DFT results

Crystal, Symmetry, expt., Method, Theoretical E_gap [eV]
intermetallic NiPd5, P4/mmm, -, r²SCAN, 0.00
Al2(AsO4)(PO4), P3221, -, DD-r2SCANH with spin-orbit coupling, 9.48
barium palladium oxide Ba2PdO3, Immm, -, r²SCAN, 0.29
gallium oxide (Ga2O3), P61, "Ga2O3 (β, C2/m): band gap = 4.6 eV", HSE06, 4.52
lead bismuth sulfide PbBi2S4, R-3m, -, r2SCAN+rVV10, 1.05
ThHfO4, P2/c, -, HSE06, 6.34
Ba7Ca(O2)8, I4/mmm, -, HSE06, 3.84
Mn4Co4Rh4SnSb3, P4/mmm, -, r²SCAN, 0.00
LiBr, F-43m, "LiBr (NaCl structure, Fm-3m): band gap = 7.95 eV", HSE06, 6.23
GaAl2N3, Cc, "GaAl2N3 (alloy, P63mc): band gap = 4.87 eV (film, optical transmittance and reflectance)", DD-RSH-CAM with spin-orbit coupling, 5.43
Na11La3H8O6, Cmmm, -, HSE06, 4.41
Cs3SbSe4, Pnma, -, HSE06+D3, 2.65
LiCuNi2V2O8, C2/m, -, HSE06, 2.79
AgInGe2O6, C2/c, -, an optimally tuned hybrid with spin-orbit coupling, 4.82
MgGa2SiAs4, I-42m, -, G0W0 with spin-orbit coupling, 1.71
MgSnO3, R3c, "MgSnO3 (phase not stated): optical gap = 3.38 eV (film, direct allowed, spray-deposited from 1:1 Mg:Sn solution, annealed at 500 C, Tauc plot)", DD-RSH-CAM with spin-orbit coupling, 5.56
intermetallic LiSn3, I-42d, -, HSE06+D3, 0.00
CdSiTe3, C2221, -, G0W0 with spin-orbit coupling, 2.01
LaInBiN, P63mc, -, HSE06, 0.76
cerium thorium oxide CeTh7O16, Fm-3m, -, DD-r2SCANH with spin-orbit coupling, 4.02
thallium hafnium selenide TlHf2Se4, Cmcm, -, r2SCAN+rVV10, 0.00
Rb7TlCrMo7Sb8O48, Cm, -, HSE06, 2.55
B2O3, P-6, B2O3 (amorphous): optical gap = 7.2 eV (UV absorption edge), HSE06, 7.60
Na3La(O2)3, P1, -, HSE06, 5.10